Relaxed structures from a DFT study of Ir on As's site in As2Se3 (C2/m)

They can include metastable forms and reference structures, such as a clean host or a free molecule. Learned potentials proposed many of the starting structures, and made any amorphous part.

A periodic cell (As39IrSe60, charge +1, atomic moments summing to 0.7 μB), relaxed in r2SCAN+rVV10:
100
Lattice="-13.6814 0 -0.0324 -6.0329 9.333 -9.487 -6.0329 -9.333 -9.487" pbc="T T T"
Se -13.885 0.002 -18.65
As -16.231 0 -17.688
Se -18.689 -0.001 -16.261
Se -11.837 -1.856 -16.245
Se -11.838 1.858 -16.237
Se -15.439 -1.868 -15.837
Se -22.27 -0.001 -15.818
Se -15.441 1.865 -15.834
As -10.864 -3.738 -14.892
As -17.674 -1.877 -14.913
As -10.822 0.001 -14.873
As -17.675 1.879 -14.907
As -10.864 3.745 -14.883
As -20.874 -1.939 -13.722
As -20.876 1.928 -13.733
As -14.094 -3.742 -13.602
As -14.094 -0.004 -13.577
As -14.093 3.736 -13.604
Se -9.462 -5.587 -12.654
Se -16.321 -3.728 -12.67
Se -16.337 0.002 -12.657
Se -16.322 3.735 -12.673
Se -9.469 5.598 -12.657
Se -9.355 -1.769 -12.57
Se -9.362 1.768 -12.573
Se -19.915 -3.754 -12.272
Se -19.905 3.749 -12.301
Se -13.086 -5.601 -12.227
Se -13.097 -1.86 -12.205
Se -20.13 -0.002 -12.196
Se -13.1 1.858 -12.207
Se -13.087 5.598 -12.23
Ir -8.649 -0.001 -10.963
As -8.706 -7.468 -10.789
As -15.535 -5.606 -10.819
As -8.701 -3.76 -10.782
As -15.533 -1.87 -10.825
As -15.533 1.869 -10.827
As -8.697 3.759 -10.799
As -15.536 5.602 -10.823
As -8.708 7.46 -10.796
Se -10.907 -0.001 -9.86
Se -11.029 3.725 -9.857
Se -11.039 -7.458 -9.823
Se -17.877 -5.603 -9.828
Se -11.039 -3.727 -9.845
Se -17.892 -1.886 -9.829
Se -17.896 1.886 -9.827
Se -17.878 5.602 -9.83
Se -11.038 7.453 -9.824
Se -7.898 -1.742 -9.331
Se -7.908 1.751 -9.332
Se -14.672 -7.461 -9.186
Se -7.824 -5.564 -9.159
Se -14.673 -3.726 -9.191
Se -14.677 0.004 -9.191
Se -14.674 3.733 -9.196
Se -7.824 5.574 -9.169
Se -14.671 7.468 -9.19
As -17.005 -7.466 -8.216
As -10.173 -5.585 -8.175
As -17.007 -3.711 -8.231
As -10.192 -1.84 -8.212
As -17.008 0.005 -8.216
As -10.192 1.849 -8.223
As -17.01 3.719 -8.234
As -10.169 5.589 -8.18
As -17.004 7.473 -8.217
Se -12.625 -5.582 -6.791
Se -5.815 -3.734 -6.77
Se -12.641 -1.853 -6.792
Se -5.822 0.004 -6.784
Se -12.648 1.864 -6.788
Se -5.811 3.737 -6.777
Se -12.623 5.589 -6.801
Se -9.389 -0.002 -6.366
Se -16.256 -5.615 -6.283
Se -9.375 -3.742 -6.322
Se -16.264 -1.855 -6.344
Se -16.261 1.855 -6.349
Se -9.375 3.74 -6.321
Se -16.256 5.615 -6.284
As -11.615 -3.711 -5.419
As -4.819 -1.853 -5.41
As -11.629 0.009 -5.437
As -4.816 1.865 -5.412
As -11.613 3.723 -5.423
As -14.883 -3.712 -4.153
As -8.05 -1.869 -4.113
As -14.873 0 -4.113
As -8.05 1.866 -4.111
As -14.877 3.707 -4.138
Se -10.282 -1.857 -3.185
Se -10.282 1.87 -3.183
Se -3.432 0.009 -3.134
Se -13.882 -1.864 -2.757
Se -7.052 -0.001 -2.733
Se -13.881 1.859 -2.746
As -9.496 -0.003 -1.337
Se -11.84 -0.002 -0.337

A periodic cell (As39IrSe60), relaxed in r2SCAN+rVV10 with forces of up to 0.15 eV/Å left:
100
Lattice="-13.6814 0 -0.0324 -6.0329 9.333 -9.487 -6.0329 -9.333 -9.487" pbc="T T T"
Se -13.889 0 -18.664
As -16.213 0.001 -17.703
Se -11.829 -1.865 -16.229
Se -18.685 0.001 -16.243
Se -11.828 1.867 -16.231
Se -15.443 -1.867 -15.825
Se -22.27 0.001 -15.84
Se -15.443 1.866 -15.825
As -10.865 -3.744 -14.876
As -17.677 -1.879 -14.895
As -17.677 1.88 -14.896
As -10.869 3.745 -14.877
As -10.81 0 -14.844
As -20.895 -1.934 -13.749
As -20.894 1.933 -13.744
As -14.106 -3.74 -13.64
As -14.109 0 -13.614
As -14.105 3.739 -13.639
Se -9.492 -5.605 -12.697
Se -16.329 -3.73 -12.687
Se -16.346 0 -12.668
Se -16.328 3.731 -12.686
Se -9.49 5.605 -12.694
Se -9.388 -1.759 -12.617
Se -9.387 1.761 -12.612
Se -13.094 -5.599 -12.269
Se -19.915 -3.747 -12.32
Se -19.912 3.748 -12.317
Se -13.093 5.597 -12.268
Se -13.105 -1.855 -12.246
Se -20.153 -0.002 -12.219
Se -13.104 1.855 -12.246
Ir -8.661 -0.001 -10.996
As -8.715 -7.453 -10.817
As -15.548 -5.6 -10.83
As -8.682 -3.731 -10.807
As -15.536 -1.864 -10.832
As -15.534 1.863 -10.832
As -8.682 3.736 -10.807
As -15.547 5.599 -10.829
As -8.714 7.45 -10.814
Se -11.027 -3.72 -9.852
Se -10.9 0.001 -9.868
Se -11.026 3.715 -9.852
Se -11.041 -7.452 -9.83
Se -17.88 -5.596 -9.846
Se -17.888 -1.879 -9.825
Se -17.887 1.88 -9.822
Se -17.879 5.595 -9.845
Se -11.038 7.451 -9.827
Se -7.909 -1.738 -9.337
Se -7.912 1.739 -9.339
Se -14.677 -7.463 -9.194
Se -7.823 -5.571 -9.168
Se -14.675 -3.728 -9.202
Se -14.669 0 -9.194
Se -14.675 3.728 -9.201
Se -7.821 5.576 -9.164
Se -14.677 7.464 -9.194
As -17.011 -7.471 -8.212
As -10.159 -5.578 -8.193
As -17.011 -3.713 -8.241
As -10.185 -1.839 -8.23
As -16.996 0 -8.191
As -10.184 1.839 -8.228
As -17.011 3.714 -8.24
As -10.158 5.579 -8.191
As -17.011 7.472 -8.209
Se -12.623 -5.582 -6.78
Se -5.799 -3.724 -6.752
Se -12.642 -1.859 -6.765
Se -12.641 1.862 -6.766
Se -12.622 5.583 -6.777
Se -5.783 0 -6.738
Se -5.797 3.725 -6.749
Se -16.254 -5.616 -6.281
Se -9.37 -3.742 -6.322
Se -16.233 -1.863 -6.348
Se -9.389 -0.001 -6.346
Se -16.232 1.861 -6.348
Se -9.367 3.742 -6.319
Se -16.249 5.617 -6.279
As -11.613 -3.718 -5.406
As -4.782 -1.869 -5.366
As -11.629 0.001 -5.413
As -4.78 1.868 -5.364
As -11.611 3.717 -5.404
As -14.902 -3.711 -4.174
As -14.888 -0.001 -4.151
As -14.903 3.71 -4.176
As -8.063 -1.866 -4.144
As -8.064 1.866 -4.146
Se -10.293 -1.866 -3.2
Se -3.445 0 -3.174
Se -10.293 1.866 -3.2
Se -13.894 -1.863 -2.785
Se -7.064 -0.001 -2.765
Se -13.896 1.861 -2.786
As -9.503 -0.001 -1.336
Se -11.849 -0.002 -0.34

A periodic cell (As39IrSe60, charge -2), relaxed in r2SCAN+rVV10:
100
Lattice="-13.6814 0 -0.0324 -6.0329 9.333 -9.487 -6.0329 -9.333 -9.487" pbc="T T T"
Se -13.834 0.015 -18.715
As -16.121 -0.111 -17.514
Se -11.76 -1.86 -16.249
Se -18.673 0.01 -16.229
Se -11.822 1.849 -16.177
Se -15.27 -1.869 -15.96
Se -22.23 -0.017 -15.852
Se -15.416 1.829 -15.704
As -10.783 -3.731 -14.862
As -10.754 0.002 -14.824
As -17.659 1.881 -14.833
As -10.859 3.746 -14.835
As -18.138 -1.834 -14.651
As -20.56 -1.904 -13.846
As -20.919 1.945 -13.793
As -14.127 -3.742 -13.604
As -14.16 0.006 -13.591
As -14.13 3.736 -13.647
Se -9.524 -5.568 -12.761
Se -9.399 1.741 -12.668
Se -16.347 3.73 -12.669
Se -9.529 5.621 -12.704
Se -16.346 -3.722 -12.641
Se -16.384 -0.01 -12.601
Se -9.596 -1.787 -12.443
Se -13.084 -5.579 -12.256
Se -19.93 -3.738 -12.298
Se -13.115 1.834 -12.26
Se -19.943 3.754 -12.338
Se -13.103 5.595 -12.276
Se -13.152 -1.854 -12.182
Se -20.186 0.004 -12.218
As -8.803 -3.589 -10.968
Ir -8.686 0.017 -10.999
As -15.557 -5.586 -10.809
As -15.519 -1.859 -10.819
As -15.569 1.854 -10.805
As -8.735 3.765 -10.782
As -15.528 5.615 -10.811
As -8.723 7.489 -10.801
As -8.699 -7.419 -10.705
Se -11.053 3.655 -9.86
Se -11.031 -7.384 -9.8
Se -17.881 -5.608 -9.837
Se -17.917 -1.892 -9.792
Se -10.9 0.012 -9.815
Se -17.902 1.864 -9.833
Se -17.877 5.603 -9.845
Se -11.068 -3.72 -9.74
Se -11.015 7.48 -9.746
Se -7.914 -1.736 -9.378
Se -7.897 1.784 -9.365
Se -14.668 -7.456 -9.163
Se -14.685 -3.727 -9.161
Se -14.684 0.006 -9.162
Se -14.68 3.734 -9.17
Se -7.802 5.566 -9.209
Se -14.65 7.466 -9.199
Se -7.814 -5.654 -9.122
As -10.188 1.897 -8.273
As -16.993 -7.485 -8.2
As -10.144 -5.597 -8.238
As -17.032 -3.695 -8.23
As -10.155 -1.839 -8.196
As -17.031 0.005 -8.183
As -17.007 3.75 -8.213
As -17.026 7.466 -8.183
As -10.065 5.728 -8.017
Se -12.616 -5.59 -6.715
Se -5.809 -3.731 -6.712
Se -12.613 -1.843 -6.731
Se -5.79 0.004 -6.709
Se -12.607 1.894 -6.73
Se -5.793 3.736 -6.703
Se -12.636 5.617 -6.698
Se -16.237 -1.861 -6.357
Se -16.217 5.605 -6.373
Se -9.346 0.016 -6.271
Se -16.23 1.868 -6.346
Se -16.244 -5.624 -6.247
Se -9.328 -3.734 -6.242
Se -9.331 3.786 -6.248
As -11.582 -3.718 -5.373
As -11.587 0.025 -5.377
As -4.77 -1.855 -5.328
As -4.764 1.888 -5.329
As -11.574 3.746 -5.344
As -14.934 -3.705 -4.174
As -8.097 -1.863 -4.174
As -14.926 3.735 -4.187
As -14.916 0.021 -4.149
As -8.064 1.873 -4.143
Se -10.303 -1.853 -3.158
Se -3.473 0.001 -3.196
Se -10.289 1.879 -3.187
Se -13.903 -1.849 -2.799
Se -7.054 0.008 -2.778
Se -13.9 1.891 -2.81
As -9.478 -0.011 -1.317
Se -11.833 0.013 -0.345

A periodic cell (As19IrSe30, charge -2), relaxed in r2SCAN+rVV10 with forces of up to 0.14 eV/Å left:
50
Lattice="-0.8078 0 9.4708 6.8407 -9.333 0.0162 6.8407 9.333 0.0162" pbc="T T T"
Se 5.042 -1.774 0.13
Se 5.02 1.753 0.088
Se 5.058 -5.558 0.305
Se 11.888 -0.027 0.285
Se 5.024 5.674 0.368
As 2.756 -1.874 1.219
As 9.558 -3.755 1.257
As 2.777 1.855 1.316
As 9.62 0.106 1.523
As 9.678 3.568 1.479
Se 7.217 -7.523 2.756
Se 7.064 -3.754 2.783
Se 7.089 0.016 2.778
Se 7.057 3.777 2.818
Se 7.157 7.471 2.829
Se 10.517 1.867 3.054
Se 3.621 0.017 3.169
Se 3.583 3.75 3.197
Se 10.283 -1.823 3.31
Se 3.562 -3.751 3.351
As 8.214 -5.662 4.107
As 8.036 -1.93 4.133
As 1.414 0.004 4.107
As 8.12 5.625 4.188
As 7.593 1.868 4.317
As 5.168 1.905 5.149
As 4.868 -2.002 5.197
As 4.755 5.628 5.331
As 4.714 -5.652 5.383
As 11.506 -0.014 5.428
Se 9.363 -3.761 6.237
Se 2.711 -1.757 6.296
Se 9.337 3.721 6.341
Se 9.301 0.03 6.409
Se 2.426 1.787 6.542
Se 5.817 -3.796 6.643
Se 5.58 -0.001 6.742
Se 5.8 3.754 6.672
Se 5.758 7.481 6.69
Se 5.715 -7.514 6.754
Ir 3.437 -0.015 7.953
As 3.273 3.595 7.996
As 3.335 -3.786 8.187
As 10.175 1.817 8.176
As 10.17 -1.892 8.282
Se 7.889 5.699 9.13
Se 7.864 -5.606 9.217
Se 7.865 -1.922 9.208
Se 1.241 -0.014 9.173
Se 7.883 1.892 9.298

A periodic cell (As39IrSe60, charge -2), relaxed in r2SCAN+rVV10 with forces of up to 0.17 eV/Å left:
100
Lattice="-13.6814 0 -0.0324 -6.0329 9.333 -9.487 -6.0329 -9.333 -9.487" pbc="T T T"
Se -13.831 -0.006 -18.712
As -16.117 0.107 -17.52
Se -11.766 1.872 -16.253
Se -11.826 -1.844 -16.19
Se -18.671 -0.009 -16.245
Se -15.277 1.864 -15.97
Se -22.243 0.02 -15.867
Se -15.42 -1.841 -15.722
As -10.855 -3.74 -14.852
As -17.661 -1.881 -14.861
As -10.795 3.743 -14.867
As -10.758 0.004 -14.835
As -18.145 1.838 -14.661
As -20.555 1.906 -13.859
As -20.905 -1.935 -13.768
As -14.114 -3.737 -13.624
As -14.154 -0.009 -13.584
As -14.138 3.749 -13.609
Se -9.521 5.586 -12.757
Se -9.516 -5.611 -12.712
Se -16.331 -3.731 -12.665
Se -9.398 -1.732 -12.687
Se -16.379 0.006 -12.609
Se -16.351 3.732 -12.646
Se -9.606 1.786 -12.442
Se -13.093 -5.598 -12.257
Se -19.931 -3.748 -12.322
Se -19.932 3.735 -12.305
Se -13.09 5.582 -12.251
Se -13.106 -1.836 -12.245
Se -20.19 0.005 -12.209
Se -13.161 1.861 -12.185
Ir -8.688 -0.024 -10.997
As -8.822 3.594 -10.973
As -8.717 -7.495 -10.804
As -15.533 -5.617 -10.8
As -8.736 -3.761 -10.772
As -15.57 -1.86 -10.804
As -15.531 1.864 -10.828
As -15.566 5.592 -10.808
As -8.701 7.415 -10.716
Se -17.881 -5.602 -9.85
Se -11.059 -3.66 -9.863
Se -17.905 -1.865 -9.848
Se -10.908 -0.015 -9.826
Se -17.93 1.897 -9.805
Se -11.081 3.722 -9.757
Se -17.893 5.617 -9.845
Se -11.037 7.387 -9.805
Se -11.011 -7.477 -9.75
Se -7.895 -1.778 -9.354
Se -7.931 1.741 -9.38
Se -14.655 -7.461 -9.189
Se -7.809 -5.555 -9.211
Se -14.681 -3.723 -9.163
Se -14.695 0.006 -9.17
Se -14.691 3.729 -9.169
Se -14.675 7.454 -9.163
Se -7.812 5.66 -9.142
As -10.199 -1.89 -8.28
As -10.15 5.6 -8.25
As -17.033 -7.468 -8.187
As -17.014 -3.739 -8.218
As -17.042 0.007 -8.199
As -10.168 1.842 -8.203
As -17.04 3.703 -8.239
As -17.004 7.488 -8.206
As -10.07 -5.732 -8.019
Se -12.62 -1.89 -6.76
Se -12.635 1.851 -6.756
Se -12.654 -5.617 -6.715
Se -5.806 -3.723 -6.726
Se -5.807 0.008 -6.73
Se -5.812 3.735 -6.73
Se -12.619 5.591 -6.748
Se -16.235 -5.594 -6.377
Se -16.25 -1.856 -6.362
Se -16.251 1.869 -6.38
Se -9.354 -3.772 -6.252
Se -9.38 -0.011 -6.283
Se -9.346 3.73 -6.262
Se -16.253 5.628 -6.274
As -11.602 -3.742 -5.368
As -4.784 -1.866 -5.357
As -11.617 -0.013 -5.402
As -11.591 3.724 -5.4
As -4.777 1.865 -5.349
As -14.928 -3.734 -4.179
As -14.922 3.711 -4.155
As -8.064 -1.872 -4.127
As -14.905 -0.016 -4.136
As -8.084 1.863 -4.145
Se -10.285 -1.863 -3.175
Se -3.46 0.014 -3.204
Se -10.292 1.864 -3.146
Se -13.895 -1.888 -2.799
Se -7.052 -0.004 -2.759
Se -13.891 1.855 -2.785
As -9.486 0.011 -1.313
Se -11.843 -0.005 -0.355

A periodic cell (As19IrSe30, charge -2), relaxed in r2SCAN+rVV10:
50
Lattice="-0.8078 0 9.4708 6.8407 -9.333 0.0162 6.8407 9.333 0.0162" pbc="T T T"
Se 5.164 -5.64 0.225
Se 5.222 -1.912 0.27
Se 11.851 -0.124 0.256
Se 5.024 1.74 0.29
Se 5.015 5.536 0.344
As 9.513 -0.091 1.236
As 2.741 1.7 1.169
As 9.553 -3.864 1.281
As 2.876 -1.869 1.263
As 9.426 3.653 1.476
Se 7.141 3.448 2.546
Se 6.948 -7.511 2.595
Se 6.981 -3.885 2.683
Se 7.054 -0.17 2.73
Se 7.102 7.558 2.731
Se 3.48 0.024 3.137
Se 3.402 3.579 3.073
Se 10.205 -2.039 3.201
Se 10.305 1.742 3.318
Se 3.509 -3.734 3.387
As 7.976 -5.753 3.967
As 1.204 0.06 3.986
As 8.002 1.768 4.021
As 7.969 -2.02 4.076
As 8.117 5.843 4.277
As 4.61 -5.375 5.237
As 11.639 0.043 5.361
As 4.786 5.589 5.365
As 5.377 1.96 5.503
As 4.197 -1.512 6
Se 1.853 -2.092 6.156
Se 9.407 -3.892 6.279
Se 9.418 -0.063 6.284
Se 3.113 1.563 6.362
Se 9.36 3.689 6.368
Se 5.757 -7.521 6.685
Se 5.582 -3.57 6.65
Se 5.954 3.934 6.828
Se 5.629 7.431 6.79
Se 6.193 0.286 7.021
Ir 3.939 -0.145 8.025
As 10.115 -1.905 8.082
As 10.287 1.872 8.133
As 3.438 3.645 8.177
As 3.429 -3.884 8.319
Se 1.552 -0.283 8.896
Se 7.934 -5.706 9.008
Se 7.787 -1.91 9.171
Se 7.915 1.878 9.262
Se 7.861 5.47 9.358

A periodic cell (As19IrSe30, charge -2), relaxed in r2SCAN+rVV10 with forces of up to 0.17 eV/Å left:
50
Lattice="-0.8078 0 9.4708 6.8407 -9.333 0.0162 6.8407 9.333 0.0162" pbc="T T T"
Se 11.835 0.124 0.226
Se 4.77 1.798 0.169
Se 5.094 5.585 0.181
Se 4.893 -5.557 0.268
As 9.472 0.049 1.168
As 9.579 -3.558 1.317
As 2.551 1.873 1.288
As 9.442 3.737 1.262
As 2.566 -1.724 1.4
Se 7.078 7.405 2.584
Se 7.157 -3.667 2.667
Se 7.071 -0.038 2.712
Se 6.946 3.704 2.761
Se 7.073 -7.275 3.026
Se 10.421 -1.831 3.092
Se 10.198 1.904 3.093
Se 3.373 -3.74 3.2
Se 3.409 0.096 3.152
Se 3.573 3.688 3.348
As 8.189 -1.789 4.049
As 7.942 5.689 4.014
As 7.992 1.879 4.064
As 8.101 -5.406 4.22
As 1.329 0.301 4.393
As 4.677 4.927 5.159
As 4.596 -5.592 5.286
As 5.141 -1.98 5.337
As 11.945 0.024 5.5
Se 9.617 -0.011 6.114
As 4.618 1.095 6.145
Se 9.5 -3.715 6.246
Se 2.757 -1.614 6.288
Se 1.982 1.86 6.31
Se 9.245 3.787 6.259
Se 5.804 -3.901 6.624
Se 6.504 -0.504 6.642
Se 5.662 3.261 6.756
Se 5.587 -7.281 6.896
Se 5.908 7.613 6.878
Ir 3.122 0.239 7.873
As 10.076 1.978 8.042
As 10.441 -1.778 8.053
As 3.255 -3.492 8.17
As 3.239 3.821 8.248
Se 7.817 5.727 9.092
Se 7.76 -5.516 9.174
Se 7.872 -1.93 9.171
Se 7.662 1.871 9.195
Se 0.933 0.094 9.279
Se 4.125 -1.497 9.451

A periodic cell (As19IrSe30, charge +2), relaxed in HSE06 with forces of up to 0.12 eV/Å left:
50
Lattice="-0.8078 0 9.4708 6.8407 -9.333 0.0162 6.8407 9.333 0.0162" pbc="T T T"
Se 5.002 1.8 0.024
Se 4.965 -1.719 0.145
Se 5.05 5.539 0.157
Se 11.84 -0.011 0.38
Se 4.977 -5.458 0.451
As 9.555 -3.737 1.273
As 2.692 -1.838 1.324
As 2.763 1.857 1.272
As 9.503 3.705 1.323
As 9.556 -0.022 1.359
Se 6.944 3.729 2.61
Se 7.056 7.485 2.613
Se 7.161 -7.456 2.704
Se 7.149 -3.762 2.729
Se 6.991 -0.002 2.674
Se 10.166 1.949 3.112
Se 3.319 -3.806 3.246
Se 3.441 -0.131 3.236
Se 10.247 -1.724 3.293
Se 3.52 3.705 3.452
As 1.187 -0.038 4.02
As 7.898 1.898 3.96
As 7.908 5.595 3.995
As 8.001 -1.84 4.073
As 8.074 -5.638 4.15
As 4.723 1.955 5.185
As 4.862 -2 5.349
As 4.733 5.659 5.328
As 4.897 -5.624 5.522
As 11.729 0.065 5.492
Se 9.381 -3.599 6.271
Se 2.619 1.67 6.316
Se 9.496 0.202 6.393
Se 2.689 -1.873 6.497
Se 9.511 3.853 6.459
Se 5.517 -0.102 6.75
Se 5.657 3.744 6.665
Se 5.774 -3.773 6.847
Se 5.742 7.502 6.781
Se 5.86 -7.449 6.868
Ir 3.39 -0.071 7.98
As 10.195 -1.923 8.126
As 3.383 3.721 8.087
As 3.256 -3.777 8.261
As 10.199 1.795 8.28
Se 7.829 5.685 9.108
Se 7.878 -1.999 9.246
Se 1.204 0.057 9.205
Se 7.899 1.827 9.171
Se 7.882 -5.618 9.312

A periodic cell (As19IrSe30), relaxed in HSE06 with forces of up to 0.11 eV/Å left:
50
Lattice="-0.8078 0 9.4708 6.8407 -9.333 0.0162 6.8407 9.333 0.0162" pbc="T T T"
Se 4.965 -1.738 0.155
Se 4.965 1.738 0.154
Se 5.012 -5.573 0.334
Se 11.837 0.001 0.343
Se 5.013 5.573 0.332
As 9.569 -3.733 1.307
As 2.742 -1.832 1.302
As 2.743 1.833 1.302
As 9.567 3.737 1.309
As 9.578 0.004 1.351
Se 7.059 -3.76 2.736
Se 7.056 -0.001 2.738
Se 7.056 3.758 2.734
Se 7.095 -7.471 2.757
Se 7.093 7.471 2.756
Se 10.251 -1.869 3.246
Se 3.451 -0.002 3.234
Se 10.249 1.867 3.244
Se 3.467 -3.751 3.295
Se 3.47 3.746 3.301
As 8.059 -5.617 4.104
As 8.009 -1.885 4.064
As 1.217 -0.001 4.079
As 8.007 1.883 4.063
As 8.057 5.615 4.1
As 4.816 -1.941 5.286
As 4.815 1.94 5.282
As 4.784 -5.62 5.4
As 4.779 5.618 5.395
As 11.632 -0.001 5.459
Se 9.415 -3.716 6.34
Se 9.418 3.715 6.34
Se 2.667 -1.772 6.382
Se 9.426 0 6.397
Se 2.667 1.77 6.383
Se 5.788 -3.744 6.701
Se 5.787 3.741 6.695
Se 5.763 -7.476 6.771
Se 5.506 -0.002 6.763
Se 5.763 7.473 6.768
Ir 3.38 0 7.996
As 3.371 -3.739 8.179
As 10.19 -1.874 8.187
As 10.189 1.872 8.187
As 3.37 3.736 8.177
Se 7.917 -5.624 9.196
Se 7.906 -1.888 9.23
Se 1.204 -0.001 9.199
Se 7.905 1.882 9.229
Se 7.916 5.62 9.196

A periodic cell (As19IrSe30, charge -2), relaxed in HSE06:
50
Lattice="-0.8078 0 9.4708 6.8407 -9.333 0.0162 6.8407 9.333 0.0162" pbc="T T T"
Se 4.991 -1.75 0.033
Se 5.003 1.753 0.085
Se 11.848 0.022 0.283
Se 5.022 5.527 0.295
Se 5.003 -5.689 0.38
As 2.766 1.864 1.18
As 9.564 3.739 1.241
As 2.798 -1.841 1.306
As 9.684 -3.559 1.438
As 9.636 -0.113 1.534
Se 7.081 -0.027 2.787
Se 7.079 3.736 2.821
Se 7.259 7.5 2.752
Se 7.191 -7.479 2.86
Se 7.047 -3.787 2.858
Se 10.487 -1.878 3.017
Se 3.571 -3.772 3.19
Se 3.636 -0.021 3.162
Se 10.269 1.778 3.331
Se 3.546 3.741 3.397
As 1.44 -0.015 4.083
As 8.034 1.897 4.143
As 8.225 5.63 4.112
As 8.121 -5.624 4.216
As 7.532 -1.876 4.328
As 5.134 -1.913 5.139
As 4.815 1.998 5.172
As 4.742 -5.62 5.314
As 4.71 5.638 5.403
As 11.509 0.005 5.454
Se 9.369 3.73 6.214
Se 2.69 1.748 6.275
Se 9.348 -3.722 6.36
Se 9.319 -0.044 6.442
Se 2.413 -1.803 6.54
Se 5.77 -3.762 6.648
Se 5.794 3.79 6.612
Se 5.741 -7.486 6.666
Se 5.538 -0.028 6.705
Se 5.686 7.505 6.788
Ir 3.399 0.008 7.923
As 3.257 -3.578 7.97
As 10.15 -1.806 8.144
As 3.332 3.774 8.181
As 10.17 1.898 8.315
Se 7.909 -5.756 9.098
Se 1.247 0.008 9.171
Se 7.887 1.937 9.194
Se 7.902 5.598 9.249
Se 7.896 -1.912 9.306

A periodic cell (As19IrSe30, charge +1, net moment 1 μB), relaxed in HSE06 with forces of up to 0.14 eV/Å left:
50
Lattice="-0.8078 0 9.4708 6.8407 -9.333 0.0162 6.8407 9.333 0.0162" pbc="T T T"
Se 4.982 1.747 0.146
Se 4.973 -1.741 0.163
Se 5.001 -5.556 0.34
Se 11.845 -0.002 0.347
Se 5.015 5.564 0.31
As 9.573 -3.724 1.312
As 2.745 -1.84 1.316
As 9.572 0 1.347
As 2.763 1.851 1.315
As 9.55 3.726 1.309
Se 7.122 -7.462 2.713
Se 7.065 -3.754 2.711
Se 7.041 -0.001 2.707
Se 7.041 3.749 2.7
Se 7.104 7.468 2.714
Se 10.236 -1.86 3.245
Se 3.443 -0.018 3.199
Se 10.226 1.885 3.215
Se 3.435 -3.749 3.287
Se 3.464 3.737 3.3
As 7.979 1.88 4.038
As 8.051 -5.61 4.091
As 7.984 -1.875 4.051
As 1.203 -0.004 4.054
As 8.027 5.604 4.081
As 4.829 -1.951 5.315
As 4.829 1.936 5.311
As 4.803 -5.622 5.425
As 4.8 5.623 5.408
As 11.662 0.003 5.473
Se 9.431 -3.705 6.334
Se 2.669 -1.774 6.394
Se 9.446 0.02 6.394
Se 2.668 1.753 6.375
Se 9.433 3.723 6.359
Se 5.778 -3.751 6.743
Se 5.784 3.74 6.724
Se 5.782 -7.468 6.792
Se 5.513 -0.016 6.79
Se 5.778 7.479 6.782
Ir 3.379 -0.01 8.016
As 3.346 -3.748 8.193
As 10.197 -1.874 8.184
As 10.197 1.862 8.195
As 3.365 3.738 8.17
Se 7.917 -5.625 9.221
Se 7.908 -1.906 9.231
Se 1.21 0.012 9.219
Se 7.904 1.879 9.225
Se 7.897 5.626 9.192

A periodic cell (As19IrSe30, charge +2, net moment 2 μB), relaxed in HSE06 with forces of up to 0.11 eV/Å left:
50
Lattice="-0.8078 0 9.4708 6.8407 -9.333 0.0162 6.8407 9.333 0.0162" pbc="T T T"
Se 4.989 -1.756 0.121
Se 4.991 1.761 0.114
Se 5.012 -5.526 0.319
Se 5.018 5.532 0.303
Se 11.827 0 0.358
As 9.564 -3.713 1.328
As 2.75 -1.848 1.329
As 9.557 0.002 1.338
As 2.75 1.85 1.325
As 9.559 3.716 1.333
Se 7.126 -7.475 2.696
Se 7.06 -3.757 2.693
Se 6.997 -0.002 2.718
Se 7.045 3.751 2.684
Se 7.122 7.474 2.688
Se 10.224 -1.849 3.204
Se 10.217 1.854 3.194
Se 3.445 -3.763 3.302
Se 3.462 -0.009 3.265
Se 3.459 3.752 3.323
As 7.976 -1.88 4.028
As 1.211 -0.003 4.045
As 7.966 1.879 4.021
As 8.038 -5.61 4.08
As 8.026 5.604 4.067
As 4.833 -1.952 5.31
As 4.826 1.949 5.298
As 4.83 -5.617 5.427
As 4.814 5.618 5.41
As 11.691 0.004 5.476
Se 9.442 -3.737 6.355
Se 2.673 -1.782 6.424
Se 9.459 0.008 6.397
Se 2.669 1.771 6.416
Se 9.452 3.747 6.363
Se 5.754 3.757 6.742
Se 5.797 -7.475 6.793
Se 5.764 -3.757 6.756
Se 5.536 -0.006 6.771
Se 5.789 7.478 6.785
Ir 3.389 -0.003 8.007
As 3.328 -3.755 8.2
As 10.186 -1.858 8.187
As 10.184 1.853 8.194
As 3.333 3.752 8.192
Se 7.903 -5.66 9.229
Se 7.901 -1.927 9.215
Se 1.216 0.002 9.227
Se 7.901 1.911 9.209
Se 7.901 5.658 9.221

A periodic cell (As19IrSe30, charge +2), relaxed in DD-RSH-CAM:
50
Lattice="-0.8078 0 9.4708 6.8407 -9.333 0.0162 6.8407 9.333 0.0162" pbc="T T T"
Se 4.977 1.771 0.118
Se 4.975 -1.725 0.16
Se 4.985 -5.543 0.347
Se 11.838 -0.011 0.341
Se 5.003 5.551 0.267
As 9.55 -3.715 1.317
As 2.732 -1.844 1.317
As 9.54 -0.003 1.339
As 2.747 1.862 1.327
As 9.519 3.722 1.298
Se 7.011 3.734 2.641
Se 7.107 7.451 2.644
Se 7.126 -7.465 2.677
Se 7.061 -3.757 2.68
Se 7.007 -0.005 2.663
Se 10.207 -1.847 3.237
Se 3.424 -0.051 3.172
Se 10.19 1.902 3.181
Se 3.395 -3.764 3.256
Se 3.454 3.728 3.308
As 7.943 -1.869 4.038
As 1.171 -0.018 4.03
As 7.923 1.874 4.005
As 7.982 5.589 4.048
As 8.032 -5.612 4.09
As 4.829 -1.951 5.342
As 4.828 1.942 5.311
As 4.813 5.629 5.404
As 4.828 -5.616 5.458
As 11.699 0.022 5.483
Se 9.432 -3.69 6.303
Se 2.649 1.736 6.345
Se 2.649 -1.784 6.405
Se 9.461 0.053 6.376
Se 9.444 3.738 6.368
Se 5.763 3.744 6.748
Se 5.797 -7.457 6.833
Se 5.762 -3.743 6.805
Se 5.511 -0.02 6.798
Se 5.778 7.483 6.801
Ir 3.365 0.001 8.012
As 3.325 -3.737 8.191
As 10.188 -1.869 8.168
As 10.195 1.864 8.207
As 3.337 3.742 8.152
Se 7.893 -5.63 9.236
Se 7.882 -1.929 9.229
Se 1.2 0.015 9.22
Se 7.881 1.873 9.206
Se 7.863 5.634 9.179
